According to GLLB-SC, B4N3P (R-3m, no. 166) has a theoretical E_g (direct) of 4.747 eV.

Measurements on unstrained MgGeO3 (Pbca) find an optical gap of 5.68 eV (polycrystal, 295 K, diffuse reflectance). According to GGA-PBEsol, magnesium metagermanate (MgGeO3) (C2/m, no. 12) ((001) plane strained biaxially by +1%) has a theoretical E_g (direct) of 2.780 eV.

According to PBE+D3, ordered CdSn0.5Ge0.5O3 (R3, no. 146) has a theoretical E_g (direct) of 0.663 eV.

According to SCAN, ordered In0.5Ga0.5S0.25Se0.75 (P3m1, no. 156) ((0001) plane strained biaxially by +1%) has a theoretical E_g (direct) of 0.776 eV.